Simulation summary

At the PET-MAD-S 1.6 (machine-learned potential) level, Pb2SrHf2O7 (I4/mmm, No. 139) shows a lowest zone-center optical phonon frequency (negative if imaginary) of -102.1 cm^-1.

According to TM, chalcopyrite ZnGeP2 (I-42d) has an atomic volume of 19.6 Å^3/atom. Experiment gives it a volume of 20.05 Å³/atom (diffraction).

At the r2SCAN level, Mg3ZnGe2O8 (P-3m1, No. 164) shows a density ρ of 4.447 g/cm^3, a mean nearest-neighbour (NN) spacing of 1.848 Å, a lattice parameter a of 5.989 Å, a c-axis lattice parameter of 4.948 Å and an average distance from the Ge site to its 4 nearest neighbors of 1.768 Å.

According to TM, LuMo5 (P4/mmm) (+1% uniaxial strain along [100]) has an atomic volume of 17.0 Å^3/atom.